Calculated properties

In the lab, CdI2 (phase not stated) shows a band gap of 3.48 eV. PBE+D3 gives cadmium diiodide (CdI$_2$) (R$\bar{3}$m) a calculated electronic band gap of 2.09 eV.

In the lab, ZnSe (F-43m) shows a band gap of 2.7 eV (bulk). DFT (PBEsol) predicts that zinc-blende ZnSe (F-43m) has a calculated electronic band gap of 1.24 eV.

In experiments on unstrained InGaO3 (β-Ga2O3 type, C2/m), the band gap is 3.3 eV (approximate). DFT (PBEsol) gives hexagonal InGaO$_3$ (P6$_3$/mmc) (uniaxial [0001] strain of +1.6%) a calculated electronic band gap of 1.45 eV.

In experiments on unstrained KTaO3 (Pm-3m), the band gap is 3.6 eV (powder, diffuse reflectance absorption spectroscopy). DFT (PBEsol) predicts that potassium metatantalate (KTaO$_3$) (Pm$\bar{3}$m) ((001) in-plane biaxial strain of +1%) has a calculated electronic band gap of 2.02 eV.

When unstrained InP (sphalerite, F-43m) is measured, the band gap is 1.35 eV (at Γ). GW (G₀W₀@LDA) predicts that ZB indium monophosphide (+1.5% (001) biaxial strain, out-of-plane dimension fixed) has a calculated electronic band gap of 1.02 eV.

Measurements on AlSb (F-43m) find a band gap of 1.62 eV (zincblende). DFT (PBEsol) predicts that AlSb (F-43m) has a calculated electronic band gap of 1.13 eV.

DFT (PBEsol) predicts that VNb$_2$CN$_2$ (P$\bar{6}$m2) (using the TaNb$_2$CN$_2$ cell parameters) has a calculated electronic band gap of 0.00 eV.

DFT (PBE) gives the Ag-Mo compound AgMo$_3$ (Pm$\bar{3}$m) a calculated electronic band gap of 0.00 eV.

r2SCAN meta-GGA predicts that magnesium titanium boride (Mg$_3$TiB$_8$) (P6/mmm) has a calculated electronic band gap of 0.00 eV.

When unstrained TiSi2 (Fddd) is measured, the band gap is 0 eV (a metal, no gap). DFT (PBE) predicts that C54-titanium disilicide (uniaxial [010] strain of +1.5%) has a calculated electronic band gap of 0.00 eV.

HSE06 hybrid DFT gives AlBP2 (P-4m2) a calculated electronic band gap of 1.40 eV.

Measurements on GeTe (R3m) find an optical gap of 0.5 eV. HSE06 hybrid DFT predicts that alpha-GeTe (R3m) has a calculated electronic band gap of 0.64 eV.

Measurements on KF (Fm-3m) find a band gap of 10.5 eV. GW (G₀W₀@PBE) predicts that KF (Fm-3m) has a calculated electronic band gap of 9.81 eV.

DFT (PBEsol) predicts that CdMgTe2 (R3m) has a calculated electronic band gap of 1.28 eV.

HSE06 hybrid DFT predicts that ordered MgS$_{0.5}$Se$_{0.5}$ (P3m1) has a calculated electronic band gap of 3.89 eV.

Measurements on Cs2AgBiBr6 (Fm-3m) find a band gap of 1.95 eV (double perovskite). revTPSS gives Cs2AgBiBr6 (Fm-3m) a calculated electronic band gap of 1.40 eV.